Simulation summary

r²SCAN run on Y3Zr [P-6m2] finished: formation energy per atom = 0.08 eV per atom
r²SCAN+rVV10 run on C28H36N2 [P-1] finished: distance to the convex hull = 117 meV atom⁻¹, cohesive energy Ec = 4.76 eV per atom, calculated density = 1.17 g/cc
r²SCAN run on Zr5Sn3Si [No. 193] finished: imaginary part of the interband dielectric function at 3 eV = 13, imaginary part of the interband dielectric function at 5 eV = 11
r²SCAN+rVV10 run on CsHg5Cl11 [C2/m] finished: electron band mass = 0.51 mₑ
r²SCAN+rVV10 run on Ag8GeTe6 [No. 31] finished: formation energy per atom = -0.07 eV per atom [measured: Ag8GeTe6 (F-43m): formation enthalpy = -217.5 kJ/mol (EMF with solid Ag+ electrolyte)]
r²SCAN+rVV10 run on Cs2Nd2US6 [C2/m] finished: Vzz(Cs) = -11.8 ×10²¹ V/m², electric field gradient asymmetry η at the cesium nucleus = 0.10, absolute value of the nuclear quadrupole coupling constant of cesium = 0.979 MHz, highest-frequency Cs NQR line = 0.210 MHz
r²SCAN+rVV10 run on C17H12MnNO4 [No. 2] finished: ΔE(VB1–VB2) = 0.16 eV
r²SCAN run on Cu4In [No. 74] finished: partial DOS of Cu 3d states at EF per eV and Cu atom = 0.098, partial DOS of In 5s states at EF per eV and In atom = 0.084, partial DOS of In 5p states at EF per eV and In atom = 0.53